DFT results

We ran DFT (r2SCAN) on KP₃ (No. 146) and found that its formation energy is -0.40 eV atom⁻¹.
When TiZnCuCsSe₄ (No. 40) is calculated with HSEsol, the formation energy is -1.08 eV atom⁻¹.
We ran DFT (r2SCAN) on MoAlO₄ (No. 12) and found that its formation energy is -2.61 eV atom⁻¹.
We ran r²SCAN+rVV10 on ScSbSe3 (Pnma) and found that its formation energy is -1.13 eV atom⁻¹.
When AlInCdSiP₄ (No. 7) is calculated with HSEsol, the formation energy is -0.38 eV atom⁻¹.
We ran r²SCAN+rVV10 on In₂CuPr₃K₂SeS₆ (No. 156) and found that its formation energy is -1.55 eV atom⁻¹.
We ran r²SCAN+D4 on HgSe (No. 15) and found that its formation energy is -0.23 eV atom⁻¹. Experimentally, HgSe (F-43m) has a formation enthalpy of -46 kJ/mol (298 K, thermochemical tables).
When Mg₃B₅C (No. 38) is calculated with DFT (r2SCAN), the formation energy is -0.17 eV atom⁻¹.
When Na₂SbAsSe₄ (No. 2) is calculated with r²SCAN+rVV10, the formation energy is -0.68 eV atom⁻¹.
We ran rev-vdW-DF2 on MgLiKSbP (No. 129) and found that its formation energy is -0.64 eV atom⁻¹.
We ran DFT (r2SCAN) on Li3Bi3Te2O12 (Ia-3d) and found that its formation energy is -1.53 eV atom⁻¹.
When Al2SiCN2 (Cmc21) is calculated with DFT (r2SCAN), the formation energy is -1.15 eV atom⁻¹.
We ran DFT (r2SCAN) on Li4AsSe4I (I-4) (no spin) and found that its formation energy is -0.94 eV atom⁻¹.
When Hf₈AgNdCa₂Ba₄O₂₄ (No. 1) is calculated with DFT (r2SCAN), the formation energy is -3.51 eV atom⁻¹.
We ran DFT (r2SCAN) on Sc₂Ba₄NaB₈O₁₈ICl₂ (No. 102) and found that its formation energy is -2.91 eV atom⁻¹.
When Al₁₂Be₁₂RuLi₄ (No. 217) is calculated with DFT (r2SCAN), the formation energy is 0.03 eV atom⁻¹.